Task: estimate the HISS result for Li₃VTe₄ (P-43m).
Answer: calculated band-gap energy 2.26 eV

Q: What does DFT (LDA) give for antiperovskite Ti3InC (Pm-3m)?
A: The calculated band-gap energy is 0.00 eV.

Q: What does DD-r2SCANH give for HfAuAl (F-43m)?
A: The calculated band-gap energy is 0.99 eV.

Q: What does r2SCAN+D3(BJ)-ATM+SOC give for Bi2Te3-type In₂Te₃?
A: The calculated band-gap energy is 0.00 eV.
Experimentally, In2Te3 (α, F-43m) has a band gap of 1.1 eV (298 K).

Q: What does GW (G0W0 from r2SCAN) give for Pb2Nb2O7 (C2/m) (remark: doubtful: the step to a band edge, which was taken from another method's bands, may not hold here)?
A: The calculated band-gap energy is 4.09 eV.

Task: estimate the DFT-HSE06 result for ordered Hf₀.₇₅Zr₀.₂₅O₂ (P-4m2) (biaxially strained by -1.5% in the (100) plane).
Answer: calculated band-gap energy 5.99 eV

Task: estimate the SCAN+rVV10 result for KGaO₂ (P6₃/mmc).
Answer: calculated band-gap energy 4.02 eV

Task: estimate the evGW0@r2SCAN result for CaZnSSe (Pmm2).
Answer: calculated band-gap energy 3.31 eV

Task: estimate the r2SCAN-L result for ordered GaAs₀.₂₅P₀.₇₅ (I-42m).
Answer: calculated band-gap energy 1.68 eV
In the lab, GaAs0.25P0.75 (alloy, F-43m) shows a band gap of 2.12 eV (300 K, indirect, single-crystal epitaxial film, optical measurement).

Task: estimate the SOGGA result for hexagonal GaTe (uniaxial strain ∥ [1-100]: -1.2%).
Answer: calculated band-gap energy 0.18 eV
When GaTe (P63/mmc) is measured, the smallest direct gap is 1.45 eV (film, optical transmission).

Task: estimate the r2SCAN+SOC result for WPt₅ (P-62m) (uniaxial strain ∥ [1-100]: +2%).
Answer: calculated band-gap energy 0.00 eV

Task: estimate the DFT-HSE06 result for TiRh₂Al (Fm-3m).
Answer: calculated band-gap energy 0.00 eV